Calculated properties

compound; symmetry; case; theory; remark; volume per atom [Å^3/atom]; expt.
Ba₂AgIn₄Al₃; P4̄m2; -; PET-OMat-S (machine-learned potential); -; 27.3; -
ordered Ga₀.₈₇₅Al₀.₁₂₅As₀.₂₅Sb₀.₇₅; Pm; -; DFT (r2SCAN); -; 27.3; -
W₂N₃Br₃; Pm; -; r2SCAN+rVV10; -; 18.9; -
Sc₆AlSn; P4/mmm; -; hybrid DFT (HSE06); -; 22.6; -
L10 CoPt; P4/mmm; FM configuration; DFT (PBEsol); -; 12.9; CoPt (P4/mmm): volume 13.34 Å³/atom (diffraction)
Na₄Li₄HfSnO₈; P1̄; -; MACE-MPA-0 (machine-learned potential); -; 12.5; -
Sc₂SeO₅; Aem2; -; r2SCAN+D3(BJ); -; 12.2; -
MgCdHg₄S₆; Cm; -0.8% axial strain in the [100] direction; PET-OMat-S (machine-learned potential); -; 26.1; -
Ge₇C; Pmm2; -; GFN1-xTB (tight binding); -; 21.1; -
Bi₃O; P6₃/mcm; -; hybrid DFT (HSE06); -; 23.4; -
AgZnSeH; R3̄m; -; DFT (PBEsol); -; 16.0; -
ZrTiMoN₃; I4mm; -; DFT (r2SCAN); -; 10.7; -
Ir₃Si₄; R3̄m; -; MACE-MPA-0 (machine-learned potential); -; 15.4; -
CaZn₂O₃; Immm; under an applied pressure of 5 GPa; MACE-MPA-0 (machine-learned potential); -; 11.6; -
Ta₂WVO₈; P3m1; -; rev-vdW-DF2; doubtful; 11.7; -
Ba2N6BrCl; Pm; -; hybrid DFT (HSE06); -; 20.3; -
La4Ag2PbGa; R-3m; +2.4% uniaxial strain along [11-20]; DFT (PBEsol); -; 27.5; -
tetragonal Mo₂B; I4/mcm; -; DFT (PBEsol); -; 12.0; volume 12.15 Å³/atom (diffraction)
pyrite-type PtP2; Pa-3; -; rev-vdW-DF2; -; 15.9; volume 15.40 Å³/atom (diffraction)
ordered W₀.₅Mo₀.₅O₃; R3m; biaxial ε_∥ = -1%, (0001) plane; PET-MAD-S 1.6 (machine-learned potential); -; 14.0; -
PrCoSi; P4/nmm; -; DFT (r2SCAN); doubtful; 19.0; -
B1 GaN; -; biaxial ε_∥ = -0.75%, (110) plane; GFN1-xTB (tight binding); -; 10.9; unstrained GaN (P63mc): volume 11.52 Å³/atom (diffraction)
BeHg3S4; P-43m; -; DFT (r2SCAN); -; 22.6; -
Mo₂GaC MAX phase; -; +1.5% axial strain in the [112̄0] direction; PET-MAD-S 1.6 (machine-learned potential); -; 13.4; -